compound, space group, case, theory, remark, result, measured
TiMoC, "I-4m2, #119", ε_biax = +0.5% in the (001) plane, PBE, -, lattice constant a 4.288 Å; lattice constant c 8.537 Å; density 6.593 g/cm³; mean distance to the nearest neighbour 2.042 Å; shortest distance from Mo to its first shell of neighbours 1.997 Å; longest distance from Mo to its first shell of neighbours 2.148 Å, -
Sr2HfZrO6, P4/mcc, -, PBE, -, density 6.380 g/cm³; mean distance to the nearest neighbour 2.201 Å; lattice constant a 5.799 Å; lattice constant c 8.372 Å, -
In4Ga2P3As3, Cm, +3% biaxial strain in the (001) plane, LDA, -, volume 25.3 Å³/atom, -
Cu2Se, Pn-3m, -, r2SCAN, -, volume 23.1 Å³/atom, Cu2Se (F-43m): volume 16.60 Å³/atom (diffraction)
Co5Ag6Cu, "P3m1, #156", ε_biax = -2.4% in the (10-10) plane, EAM (force field), -, volume 14.1 Å³/atom, -
K3CrF6, "Fm-3m, #225", -, PBE+U, -, net moment 0.30 μB/atom, -
HfCo5NiGe6, "Cmm2, #35", pressure: 10 GPa, r2SCAN, -, calculated band gap 0.00 eV, -
Co4SiGe3, "Pm, #6", -, PBEsol, -, energy of formation -0.36 eV/atom, -
LaYNb2O8, "C2, #5", -1% strain applied along the [010] axis, PBE, -, lattice constant a 7.338 Å; lattice constant b 11.28 Å; lattice constant c 5.232 Å; density 5.606 g/cm³; mean distance to the nearest neighbour 1.971 Å; shortest distance from La to its first shell of neighbours 2.464 Å, -
simple cubic Sn, -, pressure: 0.5 GPa, WC, -, density of states at the Fermi level 0.570 states/eV per atom; shear modulus (Hill average) 13.94 GPa; Young's modulus (Hill average) 38.68 GPa; elastic constant C11 132.9 GPa; elastic constant C12 19.37 GPa; elastic constant C44 2.33 GPa, "Sn (tetragonal, I41/amd) at ambient pressure: Young's modulus 49.9 GPa; Sn (β, I41/amd) at ambient pressure: shear modulus 18 GPa"
SnGeSi2O8, "Cmm2, #35", -, PBEsol, -, volume 9.4 Å³/atom, -
TiSnSSe3, -, "2D slab, +2% uniaxial strain along the shortest lattice vector", PBE, -, lattice constant a 3.714 Å; lattice constant b 6.554 Å; mean distance to the nearest neighbour 2.545 Å; height between the outermost atoms 3.105 Å; shortest distance from Sn to its first shell of neighbours 2.649 Å; longest distance from Sn to its first shell of neighbours 2.842 Å, -
Cd2SSe, "Pm, #6", -, HSE06@PBE, -, calculated band gap 1.62 eV, -
Pt4PdNi3Si8, "Pm, #6", ε_biax = -2.4% in the (001) plane, LDA, -, volume 13.2 Å³/atom, -
Li2NbOsO6, "R-3, #148", -, PBEsol, doubtful, largest spin moment on one atom 1.198 μB, -
LiBO2, P21/c, -, PBEsol, -, energy of formation -2.44 eV/atom, formation enthalpy -1017.9 kJ/mol
CoFe, "Pm-3m, #221", +2% strain applied along the [111] axis, PBEsol, -, "density of states within about 0.2 eV of the Fermi level 0.751 states/eV per atom; spin polarisation near the Fermi level -63.60 %; largest spin moment on one atom 2.703 μB; energy relative to the unstrained cell 4.327 meV/atom; uniaxial stress, positive in tension 6.444 GPa", "unstrained CoFe (CuZn type, Pm-3m): ordered moment 3 μB (for Fe, ordered state)"
Ag2InScO4, "P-3m1, #164", ε_biax = +2% in the (0001) plane, PBEsol, -, "energy relative to the unstrained cell 6.680 meV/atom; mean in-plane stress, positive in tension 4.002 GPa", -
TiNiSi, F-43m, +0.8% uniaxial strain along [111], PBE, -, "energy relative to the unstrained cell 0.677 meV/atom; uniaxial stress, positive in tension 1.982 GPa", -
Ru2PtNi, "Cmmm, #65", in the unit cell of Fe2PtNi, PBE, -, "density of states within about 0.2 eV of the Fermi level 1.385 states/eV per atom; mean Fermi velocity 3.785 10⁵ m/s; largest spin moment on one atom 0.000 μB; Drude plasma energy (mean over directions) 7.770 eV; resistivity times mean free path, ρλ (mean over directions) 4.061 10⁻¹⁶ Ω m²", -
Cd6SSe5, P3m1, -, HSE06@PBE, -, calculated smallest direct gap 1.332 eV, -
MgAg6Zn, "P4/mmm, #123", -, r2SCAN, -, volume 16.9 Å³/atom, -
NbVTi2Si4, "Pmmm, #47", -, PET-MAD-S 1.6 (machine-learned potential), -, lowest optical phonon at the zone centre (negative if imaginary) -55.08 cm⁻¹, -
MgVO3, "Cmcm, #63", -, r²SCAN+rVV10, -, net moment 0.20 μB/atom, -